Task: estimate the PBE result for ordered Si0.5Ge0.5 in Imm2 (-1% biaxial strain in the (001) plane).
Answer: lattice constant a 3.913 Å, lattice constant b 12.92 Å, lattice constant c 6.873 Å, density 3.850 g/cm³, mean distance to the nearest neighbour 2.397 Å and shortest distance from Si to its first shell of neighbours 2.377 Å

Q: What does LDA give for ZnSnN2 in P2_1/c?
A: The transverse speed of sound in a polycrystal is 2.961 km/s and the elastic Debye temperature is 413.2 K.

Task: estimate the HSE06@PBE result for a freestanding sheet of ordered W0.5Mo0.5S2 (on the lattice of WMoSe4).
Answer: theoretical band gap 1.34 eV

Task: estimate the PBEsol result for Zr3Si3N8 in R-3m.
Answer: density 5.144 g/cm³, mean distance to the nearest neighbour 1.971 Å, lattice constant a 5.879 Å, lattice constant c 15.20 Å and mean distance from the Zr site to its first shell of neighbours 2.100 Å

Q: What does r2SCAN give for Fe3Rh4In in Pmmm?
A: The net moment is 1.66 μB per atom.

Task: estimate the LDA result for HfSn3O8 in I-42m.
Answer: hole mass (harmonic mean over directions) 2.253 m_e

Q: What does PBE give for Cu2PbZrS4 in Pm (remark: doubtful: it includes the strain energy of another functional's geometry)?
A: The energy of formation is -0.76 eV per atom.

Q: What does r2SCAN+rVV10 give for a freestanding sheet of VSeTe (+3% uniaxial strain along a shortest lattice vector)?
A: The mean electron mass is 0.79 electron masses.

Task: estimate the PBEsol result for Al3PAsSb in P3m1 (remark: doubtful).
Answer: static permittivity 12.1

Task: estimate the LAK result for LiNbS2 in P-6m2.
Answer: density of states within about 0.4 eV of the Fermi level 0.309 states/eV per atom

Q: What does r2SCAN give for CaSrTi2O6 in Pmm2?
A: The mean electron mass is 0.65 electron masses.

Task: estimate the PBE result for ordered SbCl0.5Br2.5 in Amm2 (remark: doubtful: it includes the strain energy of another functional's geometry).
Answer: energy of formation -0.71 eV per atom

Task: estimate the PBEsol result for Cs2HfS3 in P2_1/m.
Answer: volume 28.5 Å³ per atom

Task: estimate the PBEsol result for SnSi2CGe2 in Imm2 (+2.4% biaxial strain in the (001) plane).
Answer: density of states within about 0.2 eV of the Fermi level 0.217 states/eV per atom, energy relative to the unstrained cell 8.594 meV/atom and mean in-plane stress, positive in tension 3.018 GPa

Q: What does LDA give for cubic BaTiO3 (-0.8% biaxial strain in the (001) plane)?
A: The theoretical band gap is 1.76 eV.
When unstrained BaTiO3 (Pm-3m) is measured, the band gap is 3.41 eV (thermal gap from high-temperature equilibrium conductivity (above 600 C), conductivity minimum vs PO2).

Task: estimate the PBEsol result for Sb3Se2S in P-3m1.
Answer: energy of formation -0.08 eV per atom

Q: What does r2SCAN give for Ga2Al2SnO8 in C2/m?
A: The theoretical band gap is 3.40 eV.

Task: estimate the BLYP result for MgHg2ZnO4 in Pmmm (at 16 GPa).
Answer: density of states within about 0.2 eV of the Fermi level 0.127 states/eV per atom

Task: estimate the EAM (force field) result for Al2Cu in P-3m1 (remark: doubtful: it relaxed to a cell whose proportions differ from the given one's by over 8%).
Answer: volume 15.2 Å³ per atom
Measurements on Al2Cu (I4/mcm) find a volume of 14.96 Å³/atom (diffraction).

Q: What does AM05 give for CoRuTa4 in P4/mmm?
A: The density of states at the Fermi level is 1.066 states/eV per atom, the spin polarisation near the Fermi level is -9.00 % and the largest spin moment on one atom is 0.153 μB.

Q: What does LDA give for SrMn2As2 in P-3m1 (no spin)?
A: The density of states within about 0.4 eV of the Fermi level is 1.082 states/eV per atom and the energy relative to the ferromagnetic start is 126.9 meV per Mn atom.

Q: What does HSE06@PBE give for 18H-SiC?
A: The theoretical smallest direct gap is 4.172 eV.
In the lab, SiC (3C, F-43m) shows a smallest direct gap of 6.0 eV (298 K).

Q: What does SevenNet-0 (machine-learned potential) give for CaMn4O8 in R-3m?
A: The volume is 13.5 Å³ per atom.

Q: What does PBEsol give for WNb2VO8 in Pm?
A: The density of states within about 0.4 eV of the Fermi level is 0.470 states/eV per atom, the spin polarisation near the Fermi level is 20.93 % and the largest spin moment on one atom is 1.209 μB.